Calculated properties

According to DFT (PBEsol), the hcp Y (10$\bar{1}$1) surface [P6$_{3}$/mmc] (13.6 Å thick layer) has an E$_{vac}$ − E$_{F}$ of 3.20 eV. When Y (hcp, P63/mmc) is measured, the work function is 3.1 eV (polycrystal).

According to DFT (PBEsol), the monoclinic Co$_{3}$Se$_{4}$ (001) surface (10.6 Å thick layer) has an E$_{vac}$ − E$_{F}$ of 5.05 eV.

At the DFT (PBE) level, the hexagonal CaGa$_{2}$ (11$\bar{2}$0) surface [P6$_{3}$/mmc] (6.8 Å thick layer) shows an E$_{vac}$ − E$_{F}$ of 3.75 eV.

According to DFT (PBEsol), the (11$\bar{2}$0) facet of moncheite (PtTe$_{2}$) (6.1 Å thick layer) has an E$_{vac}$ − E$_{F}$ of 5.02 eV. Experimentally, PtTe2 (1T, P-3m1) has a work function of 4.65 eV (single crystal, (001) face, ultraviolet photoelectron spectroscopy).

According to DFT (PBE), the (100) facet of cementite (Fe$_{3}$C) [Pnma] (10.0 Å thick layer) has an E$_{vac}$ − E$_{F}$ of 4.14 eV.

According to DFT (PBEsol), the hexagonal Li$_{5}$Mg (10$\bar{1}$0) surface [P$\bar{6}$2m] (18.3 Å thick layer) has an E$_{vac}$ − E$_{F}$ of 2.95 eV.

At the DFT (PBE) level, the (10-10) surface of delafossite CuInO2 [R-3m] (4.8 Å film) shows an E$_{vac}$ − E$_{F}$ of 5.32 eV.

At the DFT (PBEsol) level, the rock-salt AlAs (001) surface [Fm$\bar{3}$m] (5.2 Å thick layer) shows an E$_{vac}$ − E$_{F}$ of 5.06 eV.

According to WC, the (10-10) surface of NiAs-type NiTe [P63/mmc] (6.9 Å film) has an E$_{vac}$ − E$_{F}$ of 4.49 eV.

According to PBE+D3(BJ), the (11-20) surface of MgBC [P-6m2] (4.3 Å film) has an E$_{vac}$ − E$_{F}$ of 3.57 eV.

According to DFT (PBEsol), the (11-20) surface of TaNbN [P3m1] (7.7 Å film) has an E$_{vac}$ − E$_{F}$ of 3.68 eV.

At the DFT (r2SCAN) level, a neutral In-site vacancy (V$_{In}$) (site 4 of 5) in a sheet of In$_{5}$GaSe$_{6}$ (36-atom simulation cell) (remark: doubtful) shows an E$_{vac}$ − E$_{F}$ of 5.88 eV.

According to DFT (PBEsol), a two-dimensional (2D) nanosheet of black As (4 ML) has an E$_{vac}$ − E$_{F}$ of 4.26 eV. In the lab, As (R-3m) shows a work function of 3.75 eV (polycrystal, not well substantiated, photoelectric).

At the DFT (PBEsol) level, the (001) surface of FeB [Cmcm] (4.4 Å film) shows an E$_{vac}$ − E$_{F}$ of 5.08 eV. Measurements on FeB (Pnma) find a work function of 3.6 eV.

According to DFT (PBEsol), the orthorhombic PdAg$_{2}$ZnAl$_{4}$ (010) surface [Amm2] (5.9 Å thick layer) has an E$_{vac}$ − E$_{F}$ of 4.41 eV.

At the DFT (r2SCAN) level, the (001) surface of rock-salt HfN [Fm-3m] (9.0 Å film) shows an E$_{vac}$ − E$_{F}$ of 2.22 eV. Experimentally, HfN (Fm-3m) has a work function of 3.7 eV.

According to DFT (LDA), a two-dimensional (2D) nanosheet of tetragonal FeS [P4/nmm] (2 ML) (remark: doubtful) has an E$_{vac}$ − E$_{F}$ of 5.09 eV.

At the DFT (PBE) level, the hexagonal Nb$_{3}$VN$_{4}$ (11$\bar{2}$0) surface [P$\bar{6}$m2] (7.3 Å thick layer) shows an E$_{vac}$ − E$_{F}$ of 3.53 eV.

At the DFT (LDA) level, Si incorporated on the Ga sublattice (Si$_{Ga}$) in a sheet of GaSe (1/18 substitution) (remark: doubtful) shows an E$_{vac}$ − E$_{F}$ of 3.80 eV.

At the DFT (PBE) level, the hexagonal RhCo (11$\bar{2}$0) surface [P$\bar{6}$m2] (8.0 Å thick layer) shows an E$_{vac}$ − E$_{F}$ of 4.42 eV.

According to DFT (PBE), P incorporated on the S sublattice (P$_{S}$) in a sheet of WS$_{2}$ (1/24 substitution) (remark: doubtful) has an E$_{vac}$ − E$_{F}$ of 5.65 eV.

At the DFT (PBE) level, the rhombohedral In$_{2}$CuIrSn$_{2}$ (11$\bar{2}$0) surface [R$\bar{3}$m] (6.7 Å thick layer) shows an E$_{vac}$ − E$_{F}$ of 4.36 eV.

At the DFT (PBE) level, the orthorhombic V$_{2}$RuCoSi$_{2}$ (100) surface [Pmn2$_{1}$] (5.5 Å thick layer) shows an E$_{vac}$ − E$_{F}$ of 4.69 eV.

At the DFT (r2SCAN) level, the (110) surface of CoNi4Al5 [P4/mmm] (4.0 Å film) shows an E$_{vac}$ − E$_{F}$ of 4.81 eV.

According to DFT (PBEsol), Sb incorporated on the Te sublattice (Sb$_{Te}$) in a sheet of HfSeTe (1/12 substitution) has an E$_{vac}$ − E$_{F}$ of 4.85 eV.

At the hybrid DFT (HSE06) level, the monoclinic ordered RuGe$_{0.5}$Si$_{0.5}$ (100) surface [P2$_{1}$] (14.3 Å thick layer) shows an E$_{vac}$ − E$_{F}$ of 4.83 eV.

According to DFT (PBE), the tetragonal TiAu$_{4}$ (110) surface [I4/m] (9.1 Å thick layer) has an E$_{vac}$ − E$_{F}$ of 4.76 eV.

According to optB86b-vdW, a two-dimensional (2D) nanosheet of monoclinic ReMoS$_{2}$Se$_{2}$ [C2/m] (layer count 1) (remark: doubtful) has an E$_{vac}$ − E$_{F}$ of 4.25 eV.

At the DFT (PBEsol) level, the orthorhombic Ru$_{2}$P (010) surface [Pnma] (3.8 Å thick layer) shows an E$_{vac}$ − E$_{F}$ of 4.87 eV.

At the DFT (PBEsol) level, the tetragonal HfCoNiSi$_{2}$ (100) surface [I$\bar{4}$m2] (5.5 Å thick layer) shows an E$_{vac}$ − E$_{F}$ of 4.67 eV.

According to DFT (PBEsol), the tetragonal TiRuO$_{4}$ (100) surface [P$\bar{4}$2$_{1}$m] (4.6 Å thick layer) has an E$_{vac}$ − E$_{F}$ of 6.18 eV.

At the DFT (PBE) level, the NiAs-type CrSb (11$\bar{2}$0) surface (6.0 Å thick layer) shows an E$_{vac}$ − E$_{F}$ of 4.48 eV.